DFT-PBEsol run on Np3Se4 (I-43d, #220), P at the Se position (P_Se), x_P = 6.25% finished: lattice constant a = 8.517 Å, mean distance from the doped site to its 9 nearest neighbours = 2.991 Å, change in volume per atom = -1.002 %
DFT-r2SCAN run on copper cobaltite spinel finished: lattice constant a = 8.029 Å; vs expt.: a = 8.054 Å (spinel)
DFT-HSE06 run on trigonal lithium metaniobate, Se at the Nb position (Se_Nb), 1 out of 8 finished: lattice constant a = 5.126 Å, lattice constant c = 13.90 Å, mean distance from the doped site to its 6 nearest neighbours = 2.015 Å, change in volume per atom = 0.166 %
DFT-PBEsol run on PdSn4 (C2/m, #12), Pb at the Sn position (Pb_Sn) (site 3 of 3), 1 out of 24 finished: lattice constant a = 9.069 Å, lattice constant b = 9.190 Å, lattice constant c = 5.686 Å, mean distance from the doped site to its 2 nearest neighbours = 2.901 Å, change in volume per atom = 0.624 %
DFT-r2SCAN run on SrRu2GeP (I4mm, #107), Ca at the Sr position (Ca_Sr), x_Ca = 11.1% finished: lattice constant a = 4.165 Å, lattice constant c = 10.53 Å, mean distance from the doped site to its 22 nearest neighbours = 3.487 Å, change in volume per atom = -1.109 %
DFT-r2SCAN run on AgCuAl3 (P-3m1, #164) finished: lattice constant a = 4.225 Å, lattice constant c = 10.42 Å
DFT-r2SCAN run on LiCa2NSe (P4/mmm, #123) finished: lattice constant a = 4.795 Å, lattice constant c = 4.009 Å
DFT-r2SCAN run on InAl7PAs7 (Cm, #8) finished: lattice constant a = 13.96 Å, lattice constant b = 8.062 Å, lattice constant c = 6.991 Å
DFT-PBEsol run on PuS (plutonium monosulphide) (Fm-3m, #225) finished: lattice constant a = 5.503 Å, density = 11.01 g/cm³, mean distance to the nearest neighbour = 2.751 Å, mean distance from S to its 6 nearest neighbours = 2.751 Å; vs expt.: a = 5.541 Å (diffraction), density = 10.61 g/cm³ (x-ray)
DFT-r2SCAN run on Na3Ca3AlAs4 (P63mc) finished: lattice constant a = 9.391 Å, lattice constant c = 7.194 Å; vs expt.: a = 9.399, c = 7.21 Å (diffraction)
r2SCAN+D3(BJ) run on ordered HfS0.5Te1.5 (Pm, #6), As at the Te position (As_Te) (site 2 of 3), 1 out of 12 finished: lattice constant a = 6.660 Å, lattice constant b = 3.843 Å, lattice constant c = 6.675 Å, mean distance from the doped site to its 3 nearest neighbours = 2.633 Å, change in volume per atom = -2.353 %
DFT-r2SCAN run on ScPdGe (P31m), As substituting for Ge (next to 6 Pd and 3 Sc), 1 in 9 finished: lattice constant a = 6.709 Å, lattice constant c = 3.966 Å, mean distance from the doped site to its 9 nearest neighbours = 2.694 Å, change in volume per atom = 0.252 %
DFT-r2SCAN run on BaPtTe (P63/mmc) finished: lattice constant a = 4.661 Å, lattice constant c = 9.320 Å
DFT-PBEsol run on Mn7Fe9 (Pm-3m, #221), Zn at the Mn position (Zn_Mn) (site 3 of 3), 1 out of 14 finished: lattice constant a = 5.555 Å, mean distance from the doped site to its 8 nearest neighbours = 2.457 Å, change in volume per atom = 0.303 %
r2SCAN+D3(BJ) run on 1T-titanium disulphide, Lu at the Ti position (Lu_Ti), 1 out of 9 finished: lattice constant a = 3.454 Å, lattice constant c = 5.640 Å, mean distance from the doped site to its 6 nearest neighbours = 2.582 Å, change in volume per atom = 1.948 %
DFT-r2SCAN run on Fe3Co4NiB4 (Amm2), Al substituting for Co (next to 4 B, 2 Co and 9 Fe), 1 in 12 finished: lattice constant a = 7.080 Å, lattice constant b = 4.174 Å, lattice constant c = 7.194 Å, mean distance from the doped site to its 15 nearest neighbours = 2.510 Å, change in volume per atom = 0.546 %